First-principles data

VASP (PBEsol with hybrid band edges) predicts that 4H-SiC, doped with 10^20.26 cm⁻³ Al, grown at 1700 °C with anion share 1 and 10^−1 bar of hydrogen, annealed at 1200 °C (remark: hydrogen from H2 or its compound with the anion, whichever gives it the lower chemical potential; in holes, at the solubility limit) has a log10 of the doping limit per cm³ of 17.19. r²SCAN gives NpAu2Pb (Fm-3m, no. 225) a density of 14.94 g/cm³, an energy above competing phases of 23 meV/atom, a cohesive energy of 3.97 eV/atom and a states at Fermi level of 0.41 per eV per atom. r2SCAN+rVV10 predicts that PaTe (Pm-3m, no. 221) (remark: the magnetic order is undecided) has a largest atomic moment of 1.26 μB, a magnetisation of 0.34 T, a size of the spin polarisation at Fermi level of 8 % and a lead of parallel spins over the best other order of 2 meV per magnetic atom. r2SCAN+rVV10 predicts that CrOCl (Pmmn) (remark: the magnetic order is undecided) has a largest atomic moment of 2.44 μB, a magnetisation of 0.74 T and a lead of parallel spins over the best other order of 0.0 meV per magnetic atom. r2SCAN+D4 predicts that Lu2HfO4I2 (I4/mmm, no. 139) has a magnetic moment of 0.00 μB/atom. Our DFT code (r2SCAN) predicts that BP, doped with 10^16.7 cm⁻³ Si, grown at 825 °C with anion share 0 and 10^0 bar of hydrogen, annealed at 600 °C (remark: an upper limit) has a log10 of the compensating charge per cm³ of 12. r²SCAN predicts that cubic calcium metasilicate perovskite has a volume of 9.1 Å³/atom. Measurements on CaSiO3 (P-1) find a volume of 12.56 Å³/atom (diffraction). GGA-PBE predicts that Cs3Cu4Se4 (C2/m, no. 12) has a theoretical band gap of 0.00 eV. r²SCAN predicts that Pd3Ga4 (R-3m) has a volume of 15.8 Å³/atom. GGA-PBEsol gives a 10 um, 5E16/cm3 doped 3C-BN drift region an energy above the binaries of 0.0 meV per atom. r2SCAN+rVV10 gives RbNbO3 (P4mm) a magnetic moment of 0.00 μB/atom. r2SCAN+rVV10 predicts that a (001)-oriented CuAu-ordered copper aluminium diselenide surface has a semilocal ionisation energy of 4.73 eV and a semilocal electron affinity of 3.39 eV. r2SCAN+rVV10 predicts that a (01-11)-oriented BaAlSiH surface (P3m1, no. 156) (remark: may be polar) has a surface energy of 1.03 J/m2. GGA-PBE predicts that Co5Ir3P4 (P-42m, no. 111) has a volume of 12.7 Å³/atom. Our DFT code (PBEsol) predicts that Al2O3: the α-Al2O3(0001) surface with 2 Cl and 2 H added, and 1 O removed, structure a6dda3 has an energy from the start of -0.92 eV. GGA-PBEsol predicts that GaInAs2 under +1.4% strain has an energy above the binaries of 20.0 meV per atom. r²SCAN gives schafarzikite-type zinc antimonite a formation energy of -1.48 eV/atom. r2SCAN+rVV10 predicts that a (001)-oriented Ra3ScPo2S3 surface (P4/nmm, no. 129) has a surface energy of 0.37 J/m2. TASK predicts that monoclinic scandium oxyfluoride has a theoretical excess of the least direct gap over the band gap in TASK of 0.10 eV. Our DFT code (PBEsol) gives Si: the Si(001) surface with 2 Ge and 3 H added, structure 9bc0ac an energy from the start of -1.04 eV. GGA-PBE gives a (01-12)-oriented Ba2As surface (P-3m1, no. 164) a work function of 2.23 eV. HSE06+D3 gives Cu2AlTeI3 (Cm) a formation energy of -0.43 eV/atom. VASP (PBEsol with hybrid band edges) gives beryllium-doped GaAs containing 20 mol% GaP, with a dopant concentration of 10^19.22 cm⁻³, after growth in 10^−1 bar of hydrogen at 650 °C and anion share 0.57 followed by annealing at 550 °C a log10 of the holes per cm³ of 19.17, an acceptor level of 0.0240 eV and a supersaturation of -0.116 eV. r2SCAN+rVV10 predicts that ZrCl2F2 (I4/mmm, no. 139) has a density of 2.75 g/cm³ and a cohesive energy of 5.10 eV/atom.